Calculated properties

HfTi₂N₃ (Immm), +1.2% [100] uniaxial strain
functional: PET-OMat-S (machine-learned potential)
elastic strain energy: 1.617 meV/atom
uniaxial stress (tension positive): 4.140 GPa

WTi₃Si₄ (Pmm2), uniaxially strained by -4.5% along [001], zero transverse strain
functional: DFT-PBE
average DOS within approximately ±0.2 eV of the Fermi level: 0.470 states/eV per atom
elastic strain energy: 21.59 meV/atom
uniaxial stress (tension positive): -10.18 GPa

B2 MgAg (Pm-3m)
functional: DFT (LDA)
formation energy: -0.29 eV/atom
observed: formation enthalpy -36.9 kJ/mol, or -0.1912 eV/atom (273 K, tin solution calorimetry)

TaNbO₅ (P1)
functional: HSE06@PBE
calculated Eg (direct): 4.779 eV

In₃Al₂NSb₄ (R3m)
functional: PET-OMat-S (machine-learned potential)
lowest zone-center optical phonon frequency (negative if imaginary): 19.49 cm⁻¹

Ga₃ScO₆ (R3)
functional: DFT-PBE
mass density: 5.496 g/cc
average distance from each atom to its closest neighbor: 1.967 Å
length of lattice vector a: 5.142 Å
c-axis length: 13.86 Å
mean distance between the scandium site and the 6 closest atoms: 2.129 Å

ordered Ga₀.₅Al₀.₅P (P-4m2), uniaxially strained by +1.5% along [001], zero transverse strain
functional: DFT-PBEsol
average distance from each atom to its closest neighbor: 2.373 Å
min. Al–1NN distance: 2.376 Å
largest Al–ligand distance in the first coordination shell: 2.376 Å

TaVO₄ (Cmmm), biaxial ε∥ = +1.6%, (001) plane
functional: DFT (LDA)
magnetic moment: 0.33 μB/atom

CdNiSe₂ (R3m), biaxial ε∥ = +1.6%, (0001) plane
functional: PET-OMat-S (machine-learned potential)
elastic strain energy: 3.129 meV/atom
mean biaxial stress (tension positive): 1.307 GPa

Ga₅AlN₆ (P3m1), biaxial ε∥ = -2.4%, (10-10) plane
functional: SevenNet-0 (machine-learned potential)
elastic strain energy: 14.22 meV/atom
mean biaxial stress (tension positive): -8.393 GPa

NbMoN₂ (P-3m1)
functional: rSCAN
calculated energy gap: 0.00 eV

Gd₂AuBi₄ (P-4m2)
functional: SevenNet-0 (machine-learned potential)
remark: without LO-TO splitting
ω_max(Γ): 113 cm⁻¹